Calculated properties

Compound; Space group; experimental value; Method; Remark; Net moment [μB per atom]
MnGdSi; #129; saturation moment per atom 1.667 μB (magnetisation); GGA-PBE; -; 1.78
BaMn2O4; P21/m; -; r²SCAN+U+rVV10; -; 0.00
Li2GeO3; C2; -; r²SCAN; -; 0.00
Ru2TmSb; #225; -; r²SCAN; 4f moments left out; 0.00
defect chalcopyrite In2ZnTe4; -; -; r²SCAN; -; 0.00
CsHSO4; P-1; -; r²SCAN+rVV10; -; 0.00
wurtzite-stannite ZnCu2GeTe4; -; -; r²SCAN; -; 0.00
VSr2O4; #14; -; r²SCAN+U; the magnetic order is undecided; 0.00
Zr5Sb4; #193; -; GGA-PBEsol; -; 0.00
LiSrP; P63/mmc; -; GGA-PBE; -; 0.00
MoAg2NaF6; #225; -; r²SCAN+U; the magnetic order is undecided; 0.30
BeCoB; #33; -; r²SCAN; -; 0.00
LiO3; #109; -; r²SCAN; the magnetic order is undecided; 0.25
AgLaO2; #58; -; r²SCANh; -; 0.00
La3As2O7Br; #136; -; r²SCAN; -; 0.00
V4O3(PO4)2; P-1; -; r²SCAN; -; 0.00
CrMoI6; Fdd2; -; GGA-PBE; -; 0.75
W2Te3Se; R3m; -; r²SCAN+rVV10; -; 0.00
Mg2BeP2; I41/acd; -; r²SCAN; -; 0.00
K3FeIF5; P4/m; -; r²SCAN+U; -; 0.00
RuO2; #205; -; r²SCAN; -; 0.00
thiogallate-type Al2CdS4; -; -; HSE; -; 0.00
BeCu4Ti; #187; -; r²SCAN; -; 0.00
IrRhFe; #65; -; r²SCAN; -; 0.00